Simulation summary

| Crystal | Symmetry | Theory | V/N [Å^3/atom] | experiment |
|---|---|---|---|---|
| Bi$_{2}$O$_{2}$S | Pnnm, No. 58 | r2SCAN+rVV10 | 17.6 | - |
| intermetallic ScPdZn | Cmcm, No. 63 | DFT-r2SCAN | 17.1 | - |
| intermetallic CoBe | Pm$\bar{3}$m, No. 221 | DFT-r2SCAN | 8.5 | volume = 8.85 Å³/atom (diffraction) |
| MgCuSn | F-43m | DFT-r2SCAN | 19.6 | volume = 20.09 Å³/atom (diffraction) |
| intermetallic Ca$_{3}$Al | Pm$\bar{3}$m, No. 221 | DFT-r2SCAN | 31.9 | - |
| Na2Sr4N | I41/amd | DFT-r2SCAN | 37.3 | - |
| intermetallic Ti$_{3}$Mn | Fm$\bar{3}$m, No. 225 | optB86b-vdW | 14.8 | - |
| Ag2InGaSe4 | I-4 | DFT-r2SCAN | 26.4 | - |
| copper tin telluride Cu$_{2}$SnTe$_{3}$ | Imm2, No. 44 | DFT-r2SCAN | 28.7 | - |
| tetragonal SnHgAg2Te4 | I-42m | DFT-r2SCAN | 34.0 | - |
| Mg$_{2}$Si$_{2}$As$_{3}$P | C2, No. 5 | r2SCANh | 22.6 | - |
| Pd3Te2 | R32 | DFT-r2SCAN | 21.5 | - |